Computed values

| crystal | space group | case | functional | theoretical bandgap [eV] | experiment |
|---|---|---|---|---|---|
| PdCuIn4 | #97 | - | DFT-HSE06 | 0.00 | - |
| Pd5SnSe2 | I4/mmm | - | DFT (LDA) | 0.00 | - |
| RuIr5 | Cmmm | (100) surface, 7.6 Å film | DFT-HSE06 | 0.00 | - |
| iridium monoboride (IrB) | #62 | (001) surface plane, 8.1 Å film | DFT-r2SCAN | 0.00 | - |
| In3AsS2 | #71 | - | DFT-PBEsol | 0.00 | - |
| MgZr2Mo | P4/mmm | (110) surface, 7.2 Å film | DFT-PBEsol | 0.00 | - |
| MgBi2O6 | P42/mnm | - | DFT (LDA) | 0.00 | optical gap = 1.8 eV (at an unstated temperature, on a degenerate n-type polycrystal) |
| BaMg2Si2 | I4/mmm | (100) surface, 9.2 Å film | r2SCAN+SOC | 0.00 | - |
| NiSnBi (11-20) surface | #166 | 6.4 Å film | DFT-r2SCAN | 0.00 | - |
| CaMgSc2Zn4 (10-10) surface | #166 | 6.8 Å film | DFT-HSE06 | 0.00 | - |
| Nb3Al2C | #213 | - | DFT-HSE06 | 0.00 | - |
| La2Ru2Ga2C | C2/m | - | DFT-HSE06 | 0.00 | - |
| TaCu (100) surface | #129 | 11.1 Å film | AM05 | 0.00 | - |
| ScVSb | - | (001) thin film, about 13 Å thick (on the ordered crystal's own axes), with Y for the outermost Sc | PBEsol+DMFT | 0.00 | - |
| BiSbSeTe2 | - | sheet | HSEsol | 1.05 | - |
| LaBiO2Br2 | #99 | - | vdW-DF-C09 | 2.00 | - |